Computed values

Within r2SCAN, La3CuO5 (space group Fmm2) (no spin) is found to have a calculated smallest direct gap of 2.38 eV. Hf2MoC3 (space group P-3m1) was studied in r2SCAN, where its E_f equals -0.71 eV/atom. Fe3Si4B (space group I4/mcm) was studied in r2SCAN, where its K0 equals 173 GPa. Experimentally, Mn3WO6 (R-3) has a volume of 11.96 Å³/atom (diffraction). Within r²SCAN+U, Mn3WO6 (space group R3) is found to have a mean atomic volume of 11.5 Å³ per atom. Within r2SCAN, Ge2C (space group C2/m) is found to have a mean atomic volume of 19.7 Å³ per atom. Within PBEsol, Co3Cu5 (space group R-3m) is found to have a K0 of 193 GPa. Within r²SCAN+rVV10, Ag3ScZrTe5 (space group C2/m) is found to have an E_f of -0.70 eV/atom. Within r2SCAN, CuGaO3 (space group R-3m) is found to have a density ρ of 5.95 g cm⁻³, an E_hull (compound itself excluded from the hull) of 111 meV atom⁻¹ and an E_coh of 4.30 eV/atom. Mn2FeRe2F15 (space group Cc) was studied in r²SCAN+U, where its E_f equals -2.57 eV/atom. Within r²SCAN+rVV10, TiWO5 (space group P-1) is found to have an E_f of -2.75 eV/atom. Within PBEsol, Sr3Ti2VN6 (space group Pmmn) is found to have a net spin moment of 0.00 μB per atom. Ag2Be2SnS5 (space group C2) was studied in r²SCAN+rVV10, where its mean atomic volume equals 19.4 Å³ per atom. Within r2SCAN, ZnMo2O5 (space group Cc) is found to have a calculated bandgap of 0.59 eV. BaSbTe3 (space group P212121) was studied in HSEsol, where its net spin moment equals 0.00 μB per atom. Fe2HfSe4 (space group P-1) was studied in r²SCAN+rVV10, where its density ρ equals 6.25 g cm⁻³, its E_hull (compound itself excluded from the hull) equals 16 meV atom⁻¹ and its E_coh equals 4.77 eV/atom. FePd2Te2 (space group P21/m) was studied in r2SCAN, where its rigidity modulus equals 23 GPa and its Young's modulus E equals 61 GPa. When Ba3(AsO4)2 (R-3m) is measured, the formation enthalpy is -3421.7 kJ/mol (298.15 K). Ba3(AsO4)2 (space group R-3m) was studied in r²SCANh, where its E_f equals -2.54 eV/atom. Nb6Mn6BeSi3BP (space group P3) was studied in r2SCAN, where its largest atomic magnetic moment equals 2.83 μ_B, its net magnetization equals 0.00 T, its magnitude of the spin polarization at the Fermi level equals 0.00 % and its FM stabilisation energy against the most favourable competing order equals -43 meV per magnetic atom. CoGeMoSe6 (space group P1) was studied in r²SCAN+rVV10, where its E_f equals -0.42 eV/atom. Within r2SCAN, ErFeZn2 (space group P4/nmm) is found to have a mean atomic volume of 17.7 Å³ per atom. Ru3Se5F2 (space group Pca21) was studied in r²SCAN+rVV10, where its largest atomic magnetic moment equals 0.71 μ_B, its net magnetization equals 0.00 T and its FM stabilisation energy against the most favourable competing order equals -83 meV per magnetic atom. LaLuTe3 (space group Pnma) was studied in r²SCAN+rVV10, where its E_f equals -1.72 eV/atom. U2ZnGa3 (space group P63/mmc) was studied in r2SCAN, where its largest atomic magnetic moment equals 1.84 μ_B, its net magnetization equals 0.00 T, its magnitude of the spin polarization at the Fermi level equals 0.00 % and its FM stabilisation energy against the most favourable competing order equals -93 meV per magnetic atom. Within r2SCAN, NbV2Pd9 (space group I4/mmm) is found to have an E_f of -0.33 eV/atom.